{"formula": "α-Si3N4", "sg": "P31c", "case": "sheared by +5.4% between the [0001] and [11-20] axes", "xc": "r2SCAN meta-GGA", "mean electron effective mass [m_e]": 0.65, "observed": "Si3N4 (amorphous): electron mass = 0.5 m_e (film, approximate value)"}
{"formula": "orthorhombic technetium platinum oxide (TcPt3O6)", "sg": "Cmmm", "case": "(010) in-plane biaxial strain of +3%, no out-of-plane cell relaxation", "xc": "r2SCAN meta-GGA", "density of states within about 0.2 eV of the Fermi level [states/eV per atom]": 0.321, "energy relative to the unstrained cell [meV/atom]": 33.14, "mean in-plane stress, positive in tension [GPa]": 14.64}
{"formula": "trigonal NbSn4S8Se2", "sg": "P3m1", "xc": "r2SCAN meta-GGA", "remark": "doubtful: it includes the strain energy of another functional's geometry", "formation energy [eV/atom]": -0.6}
{"formula": "tetragonal intermetallic NbMoCo6", "sg": "P4/mmm", "xc": "r2SCAN meta-GGA", "density [g/cm³]": 9.524, "mean distance to the nearest neighbour [Å]": 2.525, "lattice constant a [Å]": 3.636, "lattice constant c [Å]": 7.153, "mean distance from the Co site to its 12 nearest neighbours [Å]": 2.557}
{"formula": "orthorhombic CH3SiNO", "sg": "Pnma", "xc": "RS-DDH", "calculated smallest direct gap [eV]": 9.353}
{"formula": "monoclinic intermetallic MnFe2PtPd2", "sg": "P2/m", "case": "with the lattice vectors of MnFe2PtNi2", "xc": "DFT (PBEsol)", "mean distance to the nearest neighbour [Å]": 2.523, "mean distance from the Pd site to its 12 nearest neighbours [Å]": 2.561}
{"formula": "monoclinic C14H8O2", "sg": "P2_1/c", "xc": "GW (G₀W₀@PBEsol)", "calculated smallest direct gap [eV]": 4.731}
{"formula": "orthorhombic ordered Cd0.25Hg0.75S0.75Se0.25", "sg": "Amm2", "xc": "Stillinger-Weber (force field)", "volume [Å³/atom]": 26}
{"formula": "monoclinic intermetallic Ta8Nb3", "sg": "C2/m", "case": "biaxially strained by -2% in the (001) plane", "xc": "DFT (PBEsol)", "density of states within about 0.4 eV of the Fermi level [states/eV per atom]": 1.317, "energy relative to the unstrained cell [meV/atom]": 12.57, "mean in-plane stress, positive in tension [GPa]": -5.629}
{"formula": "Cd2Al2Te4Se", "sg": "P-3m1", "xc": "r²SCAN+D3(BJ)", "hole mass (harmonic mean over directions) [m_e]": 0.569}
{"formula": "tetragonal intermetallic Ni5Sn2", "sg": "P4/mmm", "xc": "MACE-MPA-0 (machine-learned potential)", "lowest optical phonon at the zone centre (negative if imaginary) [cm⁻¹]": 89.32}
{"formula": "BiVCl6", "sg": "R-3", "case": "+2% uniaxial strain along [0001]", "xc": "DFT-LDA", "calculated band gap [eV]": 0.0}
{"formula": "HfZr6In", "sg": "Amm2", "case": "-0.8% uniaxial strain along [001]", "xc": "PET-OMat-S (machine-learned potential)", "energy relative to the unstrained cell [meV/atom]": 0.436, "uniaxial stress, positive in tension [GPa]": -0.769}
{"formula": "orthorhombic intermetallic Ir3Fe3Pd", "sg": "Cmcm", "case": "at a pressure of 9 GPa", "xc": "TM", "density of states within about 0.4 eV of the Fermi level [states/eV per atom]": 0.987, "largest spin moment on one atom [μB]": 2.647}
{"formula": "fluorite AmO2", "xc": "r2SCAN meta-GGA", "lowest optical phonon at the zone centre (negative if imaginary) [cm⁻¹]": 343.1}
{"formula": "D019 Fe3Ga", "sg": "P6_3/mmc", "case": "(0001) in-plane biaxial strain of +3%, no out-of-plane cell relaxation", "xc": "DFT (PBEsol)", "mean in-plane stress, positive in tension [GPa]": 11.12}
{"formula": "rhombohedral intermetallic CoAgBi6", "sg": "R-3", "xc": "PET-OMat-S (machine-learned potential)", "formation energy [eV/atom]": 0.2}
{"formula": "monoclinic intermetallic Cd3Y4Fe2", "sg": "P2/m", "case": "with the lattice vectors of Mg3Y4Fe2", "xc": "DFT (PBEsol)", "bulk modulus [GPa]": 48}
{"formula": "rhombohedral lanthanum yttrium hafnium oxide (LaY3Hf4O14)", "sg": "R-3m", "case": "biaxially strained by -0.5% in the (0001) plane", "xc": "HSE06 hybrid DFT", "lattice constant a [Å]": 7.388, "lattice constant c [Å]": 18.25, "density [g/cm³]": 7.759, "mean distance to the nearest neighbour [Å]": 2.111, "shortest distance from Y to its first shell of neighbours [Å]": 2.232, "longest distance from Y to its first shell of neighbours [Å]": 2.528}
{"formula": "monoclinic HfTaSi3C5", "sg": "Cm", "case": "with the lattice vectors of TaTiSi3C5", "xc": "r2SCAN meta-GGA", "density of states within about 0.2 eV of the Fermi level [states/eV per atom]": 0.183}
{"formula": "monoclinic MnBPb", "sg": "P2_1/m", "case": "up-up-down-down magnetic structure", "xc": "DFT-LDA", "net magnetic moment [μB/atom]": 0.0}
{"formula": "sudburyite (PdSb)", "xc": "AM05", "volume [Å³/atom]": 20, "observed": "volume = 20.10 Å³/atom (diffraction)"}
{"formula": "monoclinic ordered Sn0.25Ge0.75O2", "sg": "C2/m", "case": "under uniaxial strain of +2% in the [100] direction", "xc": "r2SCAN meta-GGA", "calculated smallest direct gap [eV]": 1.996}
{"formula": "tetragonal intermetallic HfAuAg", "sg": "I4mm", "xc": "DFT (PBEsol)", "remark": "without LO-TO splitting", "highest zone-center phonon frequency [cm-1]": 170}
{"formula": "corundum-type V2O3", "sg": "R-3c", "case": "(11-20) in-plane biaxial strain of +1%, no out-of-plane cell relaxation", "xc": "HSE06 hybrid DFT", "net magnetic moment [μB/atom]": 0.8}
{"formula": "tetragonal intermetallic CrRh4", "sg": "I4/m", "case": "biaxially strained by -1% in the (001) plane", "xc": "PBEsol+DMFT", "largest lasting moment of a d shell in the paramagnet [μB]": 1.790, "largest instantaneous moment of a d shell [μB]": 2.728, "mass enhancement of the quasiparticles": 2.081}
{"formula": "hexagonal ruthenium boride (Ru2B3)", "sg": "P6_3/mmc", "case": "at a pressure of 10 GPa", "xc": "r²SCAN-L", "density of states within about 0.2 eV of the Fermi level [states/eV per atom]": 0.199}
{"formula": "cubic GeH4", "sg": "I-43m", "xc": "PET-OMAD-S+D3(BJ) (machine-learned potential)", "formation energy [eV/atom]": 0.1}
{"formula": "monoclinic In2Ge2O7", "xc": "HSE06 hybrid DFT", "calculated smallest direct gap [eV]": 3.900, "hole mass (harmonic mean over directions) [m_e]": 1.404, "observed": "band gap = 4.43 eV"}
{"formula": "Li5NBr2", "sg": "Immm", "case": "-1.5% biaxial strain in the (001) plane", "xc": "MACE-MPA-0 (machine-learned potential)", "energy relative to the unstrained cell [meV/atom]": 1.619, "mean in-plane stress, positive in tension [GPa]": -1.010}
{"formula": "FeRh2Ga3", "sg": "P4/mmm", "xc": "r2SCAN meta-GGA", "formation energy [eV/atom]": -0.4}
{"formula": "Li2Ga2S3Te", "sg": "C2", "xc": "RS-DDH", "calculated band gap [eV]": 3.8}